cubic BAs in F-43m
functional: DFT (LDA)
volume: 13.3 Å³ per atom
experiment: volume = 13.63 Å³/atom (diffraction)

trigonal BaCaAu2As2 in P-3m1
functional: AM05
theoretical band gap: 0.00 eV

Ti2Nb2MoNi in P4mm, +3% biaxial strain in the (110) plane
functional: DFT-r2SCAN
volume: 16.1 Å³ per atom

Sc4SiTe3 in Pm-3m
functional: DFT-r2SCAN
formation energy: -1.15 eV per atom

Pt5Cu in P-62m
functional: DFT-r2SCAN
formation energy: 0.00 eV per atom

orthorhombic Cu3Ag in Pmmn
functional: DFT-r2SCAN
volume: 13.0 Å³ per atom

tetragonal Pb3CdSe4 in P4/mmm
functional: DFT-r2SCAN
remark: doubtful: the gap is so narrow that the bands may be crossed or inverted
theoretical smallest direct gap: 0.597 eV

monoclinic C5FeS5 in C2/c
functional: rVV10
lowest optical phonon at the zone centre (negative if imaginary): 31.16 cm⁻¹

C4H12Br4FeN in F-43m
functional: r²SCAN+D3(BJ)
magnetic moment: 0.23 μB per atom

rhombohedral In2Ga2AsSb3 in R-3m
functional: DFT-PBEsol
formation energy: 0.00 eV per atom

rhombohedral Tl4MnSnF12 in R-3m, +1% biaxial strain parallel to (0001), zero out-of-plane strain
functional: DFT-r2SCAN
mean distance to the nearest neighbour: 2.145 Å
shortest distance from Tl to its first shell of neighbours: 2.991 Å
longest distance from Tl to its first shell of neighbours: 3.101 Å

tetragonal GdNbO4
functional: PBE0
largest spin moment on one atom: 6.842 μB

zinc-blende CdS in F-43m
functional: DFT-r2SCAN
theoretical smallest direct gap: 1.437 eV
experiment: band gap = 2.4 eV (zincblende, 300 K, direct)

MnFe2Co in I4/mmm
functional: SevenNet-l3i5 (machine-learned potential)
volume: 11.2 Å³ per atom

MgTaRuAu in F-43m
functional: DFT-r2SCAN
density of states within about 0.2 eV of the Fermi level: 0.719 states/eV per atom
mean Fermi velocity: 3.857 10⁵ m/s

orthorhombic CaSnO2 in Pmmn
functional: rev-vdW-DF2
formation energy: -2.23 eV per atom

orthorhombic MgPbS2 in Pmc2_1
functional: DFT-PBEsol
formation energy: -0.88 eV per atom

orthorhombic Pt3FeNi4 in Pmm2
functional: MACE-MPA-0 (machine-learned potential)
formation energy: -0.08 eV per atom

trigonal HfNbInC in P-3m1
functional: DFT (LDA)
density of states within about 0.2 eV of the Fermi level: 0.304 states/eV per atom

C15b MgLaNi4, (001)-plane biaxial strain: +3%
functional: DFT-r2SCAN
theoretical band gap: 0.00 eV
experiment: unstrained MgLaNi4 (F-43m): band gap = 0 eV (a metal, no gap)

rhombohedral LiOsBi2O6 in R3
functional: DFT-r2SCAN
largest spin moment on one atom: 2.071 μB

tetragonal Ti4Ru2NiAl9 in P4mm, uniaxial strain ∥ [001]: +3%
functional: DFT-HSE06
volume: 14.9 Å³ per atom

orthorhombic V5Rh6Ni in Immm, uniaxial strain ∥ [100]: -1%
functional: DFT-HSE06
theoretical band gap: 0.00 eV

orthorhombic Cu2Au3Ge in Cmmm, keeping the Cu2Au3Sn lattice
functional: DFT-PBEsol
mean distance to the nearest neighbour: 2.750 Å
mean distance from the Ge site to its 12 nearest neighbours: 2.860 Å